Calculated properties

At the DFT (PBEsol) level, CaTiF6 (space group Fm-3m) (uniaxial ε_[110] = +2%, ε⊥ = 0) shows a calculated band gap Eg of 4.82 eV.
At the DD-PBE0 level, RbMgSb (space group P4/nmm) shows a calculated band gap Eg of 1.84 eV.
According to PBE0, LiFeBr4 (space group Cmmm) has a calculated band gap Eg of 2.88 eV.
According to HSEsol, Sr2TiNbO6 (space group I4/m) (+2% [110] uniaxial strain) has a calculated band gap Eg of 0.00 eV.
According to GLLB-SC, Tl2SiSe3 (space group P-1) has a calculated band gap Eg of 3.16 eV. In the lab, Tl2SiSe3 (phase not stated) shows a band gap of 2.1 eV.
According to rVV10+SOC, NiGa2O4 (space group P-3m1) has a calculated band gap Eg of 0.00 eV. Measurements on NiGa2O4 (alloy, Fd-3m) find a band gap of 3.8 eV (film, spectroscopic ellipsometry).
At the PBE0-1/3 level, ordered Mg0.5Cd0.5SiAs2 (space group I-4) (-2.4% [110] uniaxial strain) shows a calculated band gap Eg of 3.05 eV.
According to HSE06 hybrid DFT, CsAgLi2Sn2S4 (space group Cm) (cell parameters taken from CsKLi2Sn2S4) has a calculated band gap Eg of 2.02 eV.
According to LAK, Sr2CaPbTe4 (space group P2/m) has a calculated band gap Eg of 2.56 eV.
According to LDA+U, NiC2N2S2 (space group P-1) has a calculated band gap Eg of 1.76 eV. In the lab, NiC2N2S2 (C2/m) shows a band gap of 2.5 eV (powder, diffuse reflectance).
According to MVS, LiNbO3-type ZnGeO3 (space group R3c) has a calculated band gap Eg of 2.92 eV.
At the DFT (PBEsol) level, Rb2KCu3Cl6 (space group C2/m) shows a calculated band gap Eg of 3.12 eV.
At the r2SCAN meta-GGA level, SrAu2ZnGa (space group I-4m2) shows a calculated band gap Eg of 0.00 eV.
According to HSE06 hybrid DFT, Al3P2As (space group Imm2) ((001)-plane biaxial strain: -1.6%) has a calculated band gap Eg of 2.01 eV.
At the HSE06+D3(BJ) level, ordered YOBr0.5I0.5 (space group P4mm) shows a calculated band gap Eg of 4.57 eV.
At the DFT (PBEsol) level, ZnLuNO (space group Pmma) shows a calculated band gap Eg of 0.92 eV.
According to r2SCAN meta-GGA, HfZr2S6 (space group P-31m) has a calculated band gap Eg of 1.21 eV.
According to HSE06 hybrid DFT, In2Al5N4As3 (space group Cm) (cell parameters taken from In2Ga5N4As3) has a calculated band gap Eg of 0.00 eV.
According to r2SCAN+D3(BJ), BaCaCdTe3 (space group Cmcm) has a calculated band gap Eg of 1.89 eV.
According to r2SCAN+D3(BJ), AlInSbBi (space group Pmm2) (-2.4% biaxial strain in the (010) plane) (remark: doubtful: the gap is so narrow that the bands may be crossed or inverted) has a calculated band gap Eg of 0.05 eV.
According to HISS, KAg2 (space group Imma) has a calculated band gap Eg of 0.00 eV.
At the SCAN0 level, rock-salt CdS (space group Fm-3m) (+1% biaxial strain in the (001) plane) shows a calculated band gap Eg of 2.05 eV. In the lab, unstrained CdS (P63mc) shows a band gap of 2.4 eV (bulk).
According to HISS, Al3BN2P2 (space group P-4m2) (+0.8% biaxial strain in the (001) plane) has a calculated band gap Eg of 1.60 eV.
According to SCAN+rVV10, RbCuSeTe2 (space group C2/c) (cell parameters taken from RbAuSeTe2) has a calculated band gap Eg of 0.00 eV.